compound & symmetry & system & method & remark & calculated band gap E_g [eV] & expt. \\
\hline
tetragonal Cd2Rb4CS2 & P4/mmm & - & r²SCAN & - & 0.00 & - \\
rhombohedral ordered GeSe0.5Te0.5 & R-3m & - & PBE0 & - & 0.88 & - \\
InP & - & - & PBE0@PBE & - & 1.74 & band gap = 1.35 eV (cubic (-43m)) \\
tetragonal ordered CoGa0.5Al0.5 & P4/mmm & (100) biaxial strain, ε = +1.6% & GGA-PBE & - & 0.00 & - \\
orthorhombic Zr2PbCaO6 & Pmm2 & - & r²SCAN & - & 3.71 & - \\
PbCl2 & - & sheet, under an in-plane biaxial strain of +3% & WC & - & 2.88 & - \\
orthorhombic ordered Ni2Ge0.75Si0.25 & Pmm2 & ε_[010] = -0.75%, uniaxial & LDA & - & 0.00 & - \\
tetragonal NiCo4Si10 & I4/m & - & LDA (VWN) & - & 0.00 & - \\
trigonal PdRb2C2 & P-3m1 & (0001) biaxial strain, ε = -0.75% & PW91 & - & 1.57 & PdRb2C2 (P-3m1): optical gap = 2.77 eV (at the absorption edge's inflection point, at an unstated temperature, by diffuse reflectance, on a powder) \\
tetragonal PbCsBr2Cl & P4/mmm & biaxially strained by +1.6% in the (100) plane, cell otherwise fixed & rSCAN & - & 2.09 & unstrained PbCsBr2Cl (phase not stated): band gap = 2.57 eV (polycrystal) \\
HfSnO4 & Cmmm & - & GW (G0W0 from PBE) & - & 3.72 & - \\
trigonal Ge2SbAsS5 & P3m1 & - & HSE06@PBE & - & 0.75 & - \\
rhombohedral TaLi7Se6 & R3 & - & LAK & - & 1.24 & - \\
hexagonal Pt4YB & P6/mmm & lattice parameters set to YNi4B values & GGA-PBEsol & - & 0.00 & - \\
trigonal TiHf2CN2 & P-3m1 & lattice parameters set to Hf2ZrCN2 values & GGA-PBE & - & 0.00 & - \\
orthorhombic TiSnPb2S6 & Pmm2 & - & GGA-PBEsol & - & 0.00 & - \\
trigonal AlScInN3 & P3m1 & lattice parameters set to InGaAlN3 values & PBE0 & - & 3.29 & - \\
hexagonal Ni7Si4 & P-6m2 & (0001) biaxial strain, ε = +1% & GGA-PBE & - & 0.00 & - \\
tetragonal NbTaS2F4 & P4/mmm & ε_[100] = -3%, uniaxial & GGA-PBEsol & - & 0.00 & - \\
InS & - & sheet & PBE+D4 & - & 1.65 & - \\
orthorhombic SnGeSi4 & Imm2 & (001) biaxial strain, ε = -1.5% & GGA-PBEsol & - & 0.18 & - \\
monoclinic ordered In0.875Al0.125N & Pm & (001) biaxial strain, ε = +1% & rSCAN & - & 0.37 & - \\
rhombohedral ordered Mg0.5Zn0.5O & R-3m & R-3m ordered phase, 25% dissimilar pairs & GGA-PBE & - & 2.06 & Mg0.5Zn0.5O (alloy): band gap = 4.5 eV (film) \\
rhombohedral Mn2NBr & R-3m & - & HSEsol & not the ground state & 0.00 & - \\
trigonal ordered GaSe0.625S0.375 & P3m1 & - & PBE+D3(BJ) & - & 1.02 & - \\
InScPI & P4mm & at 3 GPa & rev-vdW-DF2 & - & 0.00 & - \\
rhombohedral GaS & R3m & - & GW (G0W0 from PBEsol) & - & 2.30 & GaS (3-layer polytype, R3m): band gap = 2.53 eV (nanostructure, optical) \\
SnPtS4 & P2/m & -1% biaxial strain in the (100) plane & mBJ & - & 1.31 & - \\
orthorhombic Ga5P2Bi3 & Imm2 & biaxially strained by -4.5% in the (100) plane, cell otherwise fixed & WC & - & 0.00 & - \\
Pb2HfTiO6 & I4/m & - & GGA-PBE & - & 2.21 & - \\
rhombohedral ordered Mg0.2Zn0.8S & R3m & biaxially strained by +3% in the (0001) plane, cell otherwise fixed & LDA & - & 1.89 & - \\
trigonal Sn2CGe & P3m1 & ε_[0001] = +1%, uniaxial & r²SCAN & - & 0.00 & - \\